DFT results

Formula, Symmetry, System, Method, Remark, Average volume per atom [Å³/atom], experimental value
Sc3N2, No. 166, -, HSE06, -, 14.2, -
Rb2TeF4Br2, No. 139, -, SevenNet-0 (machine-learned potential), -, 28.3, -
ScAgAl, No. 187, -, MACE-MPA-0 (machine-learned potential), -, 19.3, -
SrAl2Se4, No. 125, -, PBEsol, -, 25.9, -
BeHgCd2S4, No. 160, -, B3LYP, -, 23.7, -
GaAl2N2P, P3m1, -1.5% uniaxial strain along [11-20], LDA, -, 13.2, -
CuSeO3, No. 2, 4 GPa, r2SCAN+D3(BJ), not the ground state, 12.3, CuSeO3 (P21/c) at ambient pressure: volume = 13.36 Å³/atom (diffraction)
B2 FeAl, -, -, SCAN, -, 11.6, volume = 12.32 Å³/atom (diffraction)
Sr2MnO3, Immm, -1% uniaxial strain along [010], HSE06, -, 14.7, -
CClF3, No. 36, 6 GPa, MACE-MPA-0+D3(BJ) (machine-learned potential), -, 12.7, -
GeV2C2Sn, P3m1, -, PBEsol, -, 15.3, -
PtCo3Ge2, P4mm, -, PBEsol, -, 12.8, -
In3AlAs3Sb, No. 6, -, PBEsol, -, 28.3, -
GeBi2Te4, No. 166, [1-100] axis strained uniaxially by +0.75%, rVV10, -, 34.0, unstrained GeBi2Te4 (R-3m): volume = 29.61 Å³/atom (diffraction)
Pb3SnSe4, No. 12, -, r2SCAN, -, 28.9, -
Mg4CdS5, No. 119, -, PET-OMAD-S (machine-learned potential), -, 23.0, -
cinnabar (HgS), No. 154, -, rev-vdW-DF2, -, 24.2, volume = 23.55 Å³/atom (diffraction)
SrMgCu, P4/nmm, -, r2SCAN+SOC, -, 26.3, -
BaSrICl3, No. 160, -, PBEsol, -, 33.8, -
As2CuO4, No. 130, -, r2SCAN, not the ground state, 13.2, As2CuO4 (P42/mbc): volume = 14.69 Å³/atom (diffraction)
reidite (ZrSiO4), No. 88, (001) plane strained biaxially by +2.4%, PET-OMAD-S+D3(BJ) (machine-learned potential), -, 9.9, unstrained ZrSiO4 (I41/a): volume = 9.81 Å³/atom (diffraction)
NaHfS2, No. 166, -, PET-MAD-S 1.6 (machine-learned potential), -, 19.3, -
InAlB2N4, Pm, -, MS1, -, 9.1, -
rocksalt NaBr, -, -, HSE06, -, 26.9, "volume = 26.65 Å³/atom (305 K, diffraction)"